DFT results

[GLLB-SC] CdPbS2 (P-4m2): hole mass (harmonic mean over directions) = 0.862 m_e
[DFT (PBEsol)] MgZnSSe (P3m1), -0.5% biaxial strain in the (0001) plane: elastic constant C33 = 113.6 GPa, elastic constant C44 = 16.49 GPa, energy relative to the unstrained cell = 0.526 meV/atom, mean in-plane stress, positive in tension = -0.548 GPa, Poisson's ratio (Hill average) = 0.346, longitudinal speed of sound in a polycrystal = 4.894 km/s
[DFT (r2SCAN)] ordered In0.5Al0.5N (R3m), +0.8% biaxial strain in the (0001) plane: calculated smallest direct gap = 1.257 eV; vs measured: In0.5Al0.5N (alloy, wurtzite, P63mc): optical gap 2.56 eV (film, sputtered on sapphire, degenerate n-type 10^20-10^21 cm-3, Burstein-Moss shifted)
[WC] HfTaCN (P3m1), on the lattice of HfZrCN: density of states within about 0.2 eV of the Fermi level = 0.201 states/eV per atom, mean Fermi velocity = 4.635 10⁵ m/s
[DFT (PBEsol)] cubic Li3Sb: elastic constant C44 = 50.32 GPa, Poisson's ratio (Hill average) = 0.179, longitudinal speed of sound in a polycrystal = 4.519 km/s, transverse speed of sound in a polycrystal = 2.827 km/s, elastic Debye temperature = 359.9 K
[DFT (PBEsol)] MoAlN2 (P3m1): lowest optical phonon at the zone centre (negative if imaginary) = 165.0 cm⁻¹
[DFT (PBEsol)] AlB2-type ScB2, -1.6% biaxial strain in the (10-10) plane: calculated band gap = 0.00 eV; vs measured: unstrained ScB2 (P6/mmm): band gap 0 eV (a metal, no gap)
[DFT (PBE)] fcc Ir (Fm-3m), +1.2% uniaxial strain along [001]: volume = 14.6 Å³/atom; vs measured: unstrained Ir (Fm-3m): volume 14.15 Å³/atom (diffraction)
[HSE06@PBE] YGaN2 (P3m1), -2.25% biaxial strain in the (11-20) plane: calculated smallest direct gap = 2.082 eV
[PET-MAD-S 1.6 (machine-learned potential)] MgAl2S4 (Fd-3m): volume = 18.9 Å³/atom; vs measured: MgAl2S4 (Pnma): volume 19.10 Å³/atom (diffraction)
[RPBE] cubic CdTe, +0.5% biaxial strain in the (001) plane: mean electron mass = 0.07 m_e; vs measured: unstrained CdTe (cubic, F-43m): electron mass 0.096 m_e
[DFT-LDA] B2PSb (P-4m2), at 4 GPa: mean electron mass = 0.31 m_e
[MACE-MPA-0 (machine-learned potential)] cubic Mg2Sn, at 3 GPa (remark: without LO-TO splitting): top optical phonon = 222 cm-1; vs measured: Mg2Sn (antifluorite, Fm-3m) at ambient pressure: highest zone-centre phonon 221 cm⁻¹ (ceramic, 300 K, Raman spectroscopy)
[DFT-LDA] breithauptite (NiSb) (P63/mmc), at 5 GPa (remark: doubtful): mean Fermi velocity = 6.335 10⁵ m/s
[DFT (PBEsol)] nickeline (NiAs) (P63/mmc), at 5 GPa (remark: doubtful): mean Fermi velocity = 5.594 10⁵ m/s
[DFT (PBE)] rock-salt RbF: calculated smallest direct gap = 5.557 eV; vs measured: band gap 10.3 eV (NaCl structure)